Computed values

Compound; Symmetry; Functional; Volume [Å^3/atom]; experimental value
Na2CaP4O12; No. 125; r²SCAN; 12.1; volume 11.83 Å³/atom (diffraction)
Fr2Ti2O5; No. 12; r2SCAN+U; 18.7; -
Na3FeO3; P21/c; r2SCAN+U; 13.5; volume 13.73 Å³/atom (diffraction)
Sn(BF4)2; No. 12; r2SCAN+rVV10; 11.6; -
TiCoAs; No. 62; r²SCAN; 13.3; -
Ba3ThSe7; Imm2; r2SCAN+rVV10; 31.5; -
Gd3Au3Sb4; No. 220; r2SCAN+rVV10; 24.3; -
Sr3NiIrO6; No. 167; r2SCAN+U; 13.5; -
L10 FePd; P4/mmm; r²SCAN; 13.7; -
Ba2CeTaO6; No. 12; r2SCAN+U; 16.0; -
Cs2NaBiCl6; Fm-3m; r2SCAN+rVV10; 31.2; volume 31.87 Å³/atom (298 K, diffraction)
Ti2PbC MAX phase; -; r²SCAN; 15.6; -
YCr(BO3)2; No. 148; r2SCAN+U; 10.2; -
Bi3Ru3O11; Pn-3; r²SCAN; 11.9; volume 11.84 Å³/atom (diffraction)
δ-Y2Si2O7; No. 62; r²SCAN; 12.8; Y2Si2O7 (C2/m): volume 12.91 Å³/atom (100 K, diffraction)
Na3OsH7; No. 136; r²SCAN; 10.8; -
γ-P3N5; No. 44; r²SCAN; 9.4; volume 9.25 Å³/atom (diffraction)
Ba2LaGaS5; No. 2; r2SCAN+rVV10; 27.4; -
Sr3AgPtO6; R-3c; r²SCAN; 14.2; -
Sc6Te2S; No. 12; r²SCAN; 22.1; -
HgBeS2; I-42d; r²SCAN; 19.2; -
NaCuO; I4/mmm; r²SCAN; 14.9; volume 15.27 Å³/atom (diffraction)
K2CuTaSe4; No. 70; r2SCAN+rVV10; 28.5; volume 28.92 Å³/atom (293 K, diffraction)
Ag3NbTe2Se2; Cmm2; r2SCAN+rVV10; 30.2; -
Zn3BeSe4; No. 215; r²SCAN; 21.3; -
CaRh2O4; Pnma; r²SCAN; 10.8; volume 10.48 Å³/atom (diffraction)
PbBiO(PO4); No. 2; r²SCAN; 15.3; -
Lu2(CN2)3; No. 167; r²SCAN; 15.2; volume 15.13 Å³/atom (293 K, diffraction)
rock-salt YP; Fm-3m; r²SCAN; 22.9; volume 22.69 Å³/atom (diffraction)
SrHfO3; No. 167; r²SCAN; 13.7; -
Bi2Sn2Te5; No. 164; r2SCAN+rVV10; 33.5; -
Na3SbO4; No. 13; r²SCAN; 12.1; volume 12.21 Å³/atom (diffraction)